Simulation summary

In₂Sn₂Te₃ (#166); r2SCAN+rVV10; formation energy -0.28 eV/atom
NaSiO(OH)3 (R-3); r2SCAN+rVV10; shear modulus 22 GPa; Young's modulus 58 GPa
ZnNiP₂S₆ (#10); r2SCAN+rVV10; formation energy -0.48 eV/atom
Cu₂WO₄ (#15); r2SCAN; density 7.08 g/cm³; cohesive energy 5.39 eV/atom
Mo₃₆N₁₉ (#8); r2SCAN; volume 11.8 Å³/atom
Al₈CON₆ (#31); G₀W₀@r2SCAN; computed band gap by G0W0 5.64 eV
RaSnAs₂ (#140); r2SCAN+rVV10; shear modulus 27 GPa; Young's modulus 67 GPa
BeF₂ (#63); r2SCAN; volume 10.3 Å³/atom; vs measured: BeF2 (P6222): volume = 12.43 Å³/atom (diffraction)
RbMn₇Ge₂ (#63); r2SCAN; volume 20.5 Å³/atom
Ba₃ScRuAsO₄ (#129); r2SCAN+rVV10; bulk modulus 66 GPa
double perovskite Ba₂MgMoO₆, (111)-oriented surface; r2SCAN+U; surface energy 1.21 J/m2
Sc12Co6Sn (Im-3), elements: metals; r2SCAN (remark: another defect is cheaper); energy of the cheapest swap of two unlike atoms 2.56 eV
Sb₈Te (#12), (001)-oriented surface; r2SCAN+rVV10; work function 4.65 eV
Ti₃MoN₄ (#221); r2SCAN; formation energy -1.50 eV/atom
Sr₂PdHO₂ (#71), (001)-oriented surface; r2SCAN+rVV10; surface energy 0.88 J/m2
Mn₃In₂Cl₈ (#186); r2SCAN+rVV10; net magnetic moment 0.00 μB/atom
HgCd₃Zn₂Te₂Se₄ (#115), (001)-oriented surface; r2SCAN+rVV10; ionization energy 5.58 eV
CrV₃O₉ (#194); r2SCAN; computed band gap 1.74 eV
Na2ScHf2As3S2 (I4/mmm); r2SCAN; volume 20.8 Å³/atom
beta-YF₃; HSE06; computed band gap 10.32 eV
LaNiSn (#62); r2SCAN; bulk modulus 70 GPa
Y₂MgSiO₆ (#14), interstitial copper atom; the study of a defect (r2SCAN, against HSE06's band edges); defect's formation energy in mid-gap, under the growth that favours it 5.75 eV; mid-gap cost of interstitial Cu from its element 5.75 eV
Na₃Sr₂TaO₆ (#70), (103)-oriented surface; RPBE; adsorption energy of CO by RPBE -0.93 eV; adsorption energy of H2O by RPBE -0.63 eV; adsorption energy of CO less that of H2O by RPBE -0.30 eV
ScCuSb (#160); r2SCAN; volume 20.2 Å³/atom
CoNi₇Si₈ (#2), neutral vacancy on the nickel sublattice, Ni-rich conditions; r2SCAN; formation energy 2.08 eV
ordered Ge₀.₂₅Si₀.₇₅C (#121); r2SCAN+rVV10; net magnetic moment 0.00 μB/atom
CsC₇Bi₃ (#7); r2SCAN; volume 22.2 Å³/atom
ScHfFe₄ (#216); r2SCAN; mean energy of a set of vacancies 3.27 eV
ordered Cs₀.₅Rb₀.₅CO₂ (#26); HSE06; computed band gap 4.73 eV
ordered Sr₈BiZr₁.₅Ti₅.₅O₂₄ (#1); r2SCANh; computed band gap 2.43 eV
HoSnGe (#63); r2SCAN (remark: 4f moments left out); net magnetic moment 0.00 μB/atom
Ni₃CoO₄ (#221); r2SCAN+U; overpotential of oxygen evolution 0.55 V; free energy of the step from OH to O 1.78 eV; free energy of adsorbed OH 1.34 eV; distance from 1.6 eV of the free energy of the step from OH to O 0.18 eV